{"formula": "monoclinic KNaBi2Se4", "sg": "P2/m", "xc": "DFT-HSE06", "computed least direct gap [eV]": 1.95}
{"formula": "KHTe2O6F2", "sg": "P1", "case": "(001) surface", "xc": "r²SCAN+rVV10", "remark": "may be polar", "surface energy [J/m2]": 0.92}
{"formula": "tetragonal CuZn2GaTe4", "sg": "I-42m", "xc": "r²SCAN+rVV10", "magnetic moment [μB/atom]": 0.00}
{"formula": "monoclinic Zn14InGa3O20", "sg": "P2/m", "case": "temperature: 1000, phases: crystal", "xc": "DFT-r2SCAN", "volume of the crystal at 1000 K, by ab initio dynamics [Å³ per atom]": 11.85}
{"formula": "AlTaN2", "sg": "P63mc", "case": "(11-20) surface", "xc": "DFT-r2SCAN", "ionization potential [eV]": 4.52}
{"formula": "cubic Ru2ZnTe", "sg": "Fm-3m", "xc": "DFT-r2SCAN", "formation energy [eV/atom]": 0.07}
{"formula": "dmitryivanovite (CaAl2O4)", "case": "(100) surface", "xc": "DFT-r2SCAN", "surface energy [J/m2]": 1.35}
{"formula": "orthorhombic GaCl2F", "sg": "Immm", "xc": "DFT-r2SCAN", "magnetic moment [μB/atom]": 0.00}
{"formula": "orthorhombic Ti2CrCo3Sb3", "sg": "Imm2", "xc": "DFT-PBEsol", "magnetic moment [μB/atom]": 0.22}
{"formula": "tetragonal Mo2N", "sg": "P4/nmm", "experimental value": "Mo2N (phase not stated): formation enthalpy -19.5 kcal/mol (298.15 K, combustion calorimetry)", "xc": "revTPSS", "formation energy [eV/atom]": -0.29}
{"formula": "tetragonal ZnIn2Ga4SnN8", "sg": "P-4", "xc": "DFT-r2SCAN", "volume [Å³/atom]": 12.9}
{"formula": "tetragonal Mg5In4Ga4Se17", "sg": "I-4", "xc": "DFT-HSE06", "computed band gap [eV]": 2.36}
{"formula": "triclinic NiCo3Sn6Te6", "sg": "P1", "xc": "DFT-r2SCAN", "formation energy [eV/atom]": -0.21}
{"formula": "cubic Mg2Pd6B (111)", "sg": "Fm-3m", "xc": "DFT-r2SCAN", "surface energy [J/m2]": 1.48}
{"formula": "Y3NbO7", "sg": "R-3m", "xc": "DFT-r2SCAN", "formation energy [eV/atom]": -3.50}
{"formula": "monoclinic Li4Ba3Si2N6", "sg": "C2/m", "xc": "DFT-r2SCAN", "volume [Å³/atom]": 13.4}
{"formula": "SrSmSbS4", "sg": "Pnma", "xc": "DFT-HSE06", "remark": "4f levels left out", "computed band gap [eV]": 2.01}
{"formula": "trigonal Ca3C12BrF", "sg": "P3m1", "xc": "r²SCAN+rVV10, with faces that a learned potential relaxed and DFT didn't", "formation energy of a 5 nm particle, from slabs that a learned potential relaxed and DFT didn't [eV per atom]": -0.514}
{"formula": "orthorhombic PtGa (012)", "sg": "Pnma", "xc": "DFT-r2SCAN", "surface energy [J/m2]": 1.28}
{"formula": "pyrochlore Mn2In2O7 (111)", "xc": "DFT-r2SCAN", "remark": "may be polar", "surface energy [J/m2]": 1.52}
{"formula": "NdMg2P2", "sg": "P-3m1", "xc": "DFT-r2SCAN", "remark": "4f levels left out", "computed band gap [eV]": 0.00}
{"formula": "hexagonal TiSi2N4", "sg": "P63/mmc", "case": "neutral N vacancy (V_N)", "xc": "DFT-r2SCAN", "change of the net moment by a vacancy [μB]": 3}
{"formula": "ZrTaC2", "sg": "R-3m", "xc": "DFT-r2SCAN", "density [g/cm³]": 10.26, "energy above competing phases [meV/atom]": -18, "cohesive energy [eV/atom]": 8.09, "states at Fermi level [per eV per atom]": 0.27}
{"formula": "rhombohedral Sr4Al2Sb2Se3", "sg": "R-3m", "xc": "DFT-r2SCAN", "density [g/cm³]": 4.38, "energy above competing phases [meV/atom]": 18, "cohesive energy [eV/atom]": 4.01}
{"formula": "tetragonal Na3Ga3SiSe8", "sg": "P4/nbm", "xc": "r²SCAN+rVV10", "energy above competing phases [meV/atom]": 6}
{"formula": "2H β-GaSe", "experimental value": "smallest direct gap 1.97 eV (powder, diffuse reflectance), band gap 2.0 eV", "xc": "DFT-HSE06", "computed least direct gap [eV]": 1.81, "computed band gap with spin-orbit coupling [eV]": 1.79}
{"formula": "tetragonal InAl3P4", "sg": "I-42m", "xc": "DFT-r2SCAN", "shear modulus [GPa]": 47, "Young's modulus [GPa]": 118}
{"formula": "hexagonal YAl3C3", "sg": "P63mc", "xc": "DFT-r2SCAN", "formation energy [eV/atom]": -0.37}
{"formula": "tetragonal Ti2ZnAl (203)", "sg": "P4/mmm", "xc": "DFT-PBEsol", "surface energy [J/m2]": 2.04}
{"formula": "tetragonal Cu3Hg2Al3Te8", "sg": "P-4", "xc": "DFT-r2SCAN", "shear modulus [GPa]": 22, "Young's modulus [GPa]": 59}
{"formula": "rhombohedral Rb4Zr5O12", "sg": "R-3", "xc": "r²SCAN+rVV10", "density [g/cm³]": 4.81, "cohesive energy [eV/atom]": 6.37}
{"formula": "rhombohedral AlVO3", "sg": "R-3", "case": "double counting: following, kelvin: 1000, wavelength: 633", "xc": "r²SCAN+DMFT at 1000 K with no U on the anions", "paramagnet's gap in DMFT's optics [eV]": 0.0, "reflectance at 633 nm by DMFT [%]": 9, "absorption coefficient at 633 nm by DMFT [per μm]": 5.1, "weight of the conductivity under 0.5 eV by DMFT, as a share of the bands' [%]": 32, "solar absorptance of a metal's flat surface by DMFT [%]": 86, "daylight transmittance of a metal's 10 nm film by DMFT [%]": 91}